First-principles data

formula; space group; case; method; remark; result; experiment
Cs₂Tl₃VO₄; Ibam; -; PBE+U; -; atomic volume 33 Å³/atom; -
Ti3ZrO8; Cmmm; -; SevenNet-l3i5 (machine-learned potential); -; enthalpy of formation -2.9 eV per atom; -
Li3SbO4; Pmn21; at 3 GPa; DFT-HSE06; -; calculated minimum direct energy gap 4.463 eV; -
Cs₂AgYF₆; Fm3̄m; cell parameters taken from Cs₂NaYF₆; DFT-r2SCAN; doubtful; reciprocal of the direction-averaged inverse hole effective mass 2.458 m0; -
Pt₃SSe₅; P3m1; -1% uniaxial strain parallel to [112̄0]; rev-vdW-DF2; -; atomic volume 21 Å³/atom; -
Mg₂SSe; P4̄m2; -; PBE0; -; calculated energy gap 4.4 eV; -
cubic TiH₂; -; -; PW91; -; atomic volume 7 Å³/atom; volume = 7.25 Å³/atom (diffraction)
CuInSe₂; P4̄m2; under an applied pressure of 2 GPa; HSEsol; -; calculated energy gap 0.7 eV; CuInSe2 (chalcopyrite, I-42d) at ambient pressure: band gap = 1.02 eV (300 K)
Ge₅SiN₈; F4̄3m; -; DFT-PBEsol; -; CBM effective mass 0.37 m0; -
Hf₂ZrTi₃N₆; Cm; under biaxial strain of +2% in the (001) plane; DFT-PBEsol; -; atomic volume 11 Å³/atom; -
ZrTiN; Pmn21; -; DFT (LDA); doubtful: it includes the strain energy of another functional's geometry; enthalpy of formation -1.7 eV per atom; -
SiSe₂; Ibam; under biaxial strain of +0.75% in the (100) plane; PBE+D3(BJ); -; "first-shell Si bond distance (max.) 2.299 Å; out-of-plane strain ε⊥ for the (100) orientation -0.414 %"; -
L12 AuPd₃; -; -; DFT-PBEsol; -; "crystal density 14.18 g/cm³; mean nearest-neighbour distance 2.775 Å; a-axis lattice constant 3.925 Å; Pd-site bond length averaged over the 12 nearest neighbours 2.775 Å"; -
Nb2O5; Pbam; -; DFT-r2SCAN; -; atomic volume 17 Å³/atom; Nb2O5 (C2/c): volume = 11.91 Å³/atom (diffraction)
FeCoAgPb; F4̄3m; -; DFT-r2SCAN; doubtful; "DOS near EF (about ±0.2 eV) 0.810 states/eV per atom; spin polarization ratio near the Fermi energy -73.52 %"; -
La₂CuVS₆; Fm3̄m; -; DFT-PBEsol; -; "crystal density 5.032 g/cm³; mean nearest-neighbour distance 2.483 Å; a-axis lattice constant 9.172 Å; V-site bond length averaged over the 6 nearest neighbours 2.292 Å"; -
matlockite (PbFCl); -; -; RPBE; -; calculated minimum direct energy gap 3.679 eV; optical gap = 4.59 eV (single crystal, transmission edge)
CuAu-ordered InGaSb₂; P4̄m2; -; DFT-PBEsol; doubtful; "elastic constant C44 30.96 GPa; Voigt-Reuss-Hill Poisson ratio ν_VRH 0.292; Vickers hardness HV from an empirical formula 3.404 GPa; longitudinal wave speed cL in a polycrystal 3.692 km s⁻¹; speed of sound (shear waves, polycrystal) 2.000 km s⁻¹; Debye temperature from elastic constants 210.3 K"; -
rock-salt PbSe; Fm3̄m; under biaxial strain of +1.6% in the (110) plane; DFT (LDA); -; "strain energy 4.308 meV atom⁻¹; mean in-plane stress σ∥ (positive = tensile) 1.626 GPa"; -
L10 CuNi; -; +2% uniaxial strain parallel to [100]; MEAM (force field); -; minimum optical phonon frequency ω_min at the Γ point (imaginary modes negative) 186.1 1/cm; -
LaAgOS; P4/nmm; -; DFT-PBEsol; -; atomic volume 18 Å³/atom; volume = 18.53 Å³/atom (diffraction)
HfO₂; P4₂/nmc; biaxially strained by -3% in the (001) plane, cell otherwise fixed; DFT-PBE; -; "mean nearest-neighbour distance 2.037 Å; d_min(Hf–first shell) 2.037 Å; first-shell Hf bond distance (max.) 2.037 Å"; -
CaF₂; Fm3̄m; under biaxial strain of +1% in the (001) plane; DFT-PBE; without LO-TO splitting; highest optical phonon frequency at Γ 309 1/cm; unstrained CaF2 (fluorite, Fm-3m): highest zone-centre phonon = 320 cm⁻¹ (Raman spectroscopy)
YCl₃; -; 2D form, cell parameters taken from InCl₃; rSCAN; -; ionisation energy 8.7 eV; -
Cd₂SSe; P4/mmm; -; DFT (LDA); -; atomic volume 20 Å³/atom; -
Co₂WReO₈; P2; -; DFT-PBEsol; -; "DOS near EF (about ±0.4 eV) 0.537 states/eV per atom; spin polarization ratio near the Fermi energy -96.94 %; maximum local spin moment 2.347 μ_B"; -
InAl2N3; Immm; -; DFT (LDA); doubtful; CBM effective mass 0.34 m0; -
Pb2CaCl6; I4/mmm; -; DFT (LDA); -; atomic volume 26 Å³/atom; -
Cu₂InGaSe₄; I4̄; -; rev-vdW-DF2; -; calculated energy gap 0.0 eV; -
Heusler LiPd2Ga; Fm-3m; -; PET-MAD-S 1.6 (machine-learned potential); without LO-TO splitting; highest optical phonon frequency at Γ 405 1/cm; -
Cr5FeSe3Te3; P3m1; -1% biaxial strain in the (0001) plane; PET-OMat-S (machine-learned potential); -; "strain energy 1.291 meV atom⁻¹; mean in-plane stress σ∥ (positive = tensile) -0.973 GPa"; -
Pt3Cu; Pmmm; -2.4% uniaxial strain along [001]; SCAN; -; "DOS near EF (about ±0.2 eV) 1.189 states/eV per atom; avg. Fermi velocity vF 3.022 10⁵ m/s"; -